Li2MgGeO4 (C2/m) by DFT-r2SCAN (remark: doubtful) => hole effective mass (harmonic mean over directions) 1.248 m_0
ilmenite TiFeO3 (R-3), +2% uniaxial strain along [0001] by PBE+U => net spin moment 0.80 Bohr magnetons per atom
ZnAl2HfO6 (P-3m1) by r²SCAN+rVV10 => hole effective mass (harmonic mean over directions) 1.697 m_0
LiAgCl<sub>2</sub> (P3m1) by WC+SOC (remark: doubtful) => hole effective mass (harmonic mean over directions) 3.312 m_0
Fe<sub>2</sub>SSe, 2D sheet, uniaxial strain ε<sub>xx</sub> = +3%, x ∥ shortest lattice vector by DFT-PBEsol (remark: doubtful: the k-mesh, or the interpolation on it, may be too coarse) => workfunction 4.56 eV
Se (Pm-3m) by r²SCAN+D3(BJ) => mean atomic volume 21.9 A^3/atom; vs experimental value: Se (P21/c): volume = 29.25 Å³/atom (150 K, diffraction)
CaAl2Si2-type BaCd<sub>2</sub>As<sub>2</sub> by HSE06@PBE => calculated energy band gap 0.89 eV; vs experimental value: band gap = 0.4 eV (CaAl2Si2-type trigonal, ceramic, four-probe electrical resistivity versus temperature)
GaAl<sub>3</sub>P<sub>3</sub>As (R3m) by B3LYP => calculated direct band gap 3.092 eV
Ba<sub>2</sub>SrSn<sub>3</sub>O<sub>9</sub> (P-3m1) by SevenNet-l3i5 (machine-learned potential) => C<sub>44</sub> 89.04 GPa, ν<sub>H</sub> 0.239, longitudinal sound velocity v<sub>l</sub> (polycrystalline) 6.245 km/s, transverse sound velocity v<sub>t</sub> of the polycrystalline aggregate 3.657 km/s, Debye temperature Θ<sub>D</sub> from the average sound velocity 495.9 K
CuSnO2 (P4mm) by RPBE => electronic density of states near the Fermi level (within about 0.2 eV) 0.479 states/eV per atom, mean magnitude of the group velocity on the Fermi surface 3.104 10⁵ m/s
CoPdNi<sub>6</sub> (P4/mmm) by PET-OMat-S (machine-learned potential) => mean atomic volume 11.4 A^3/atom
Mo2SSeTe2 (P3m1) by vdW-DF (remark: doubtful: it includes the strain energy of another functional's geometry) => E<sub>form</sub> -0.37 eV atom⁻¹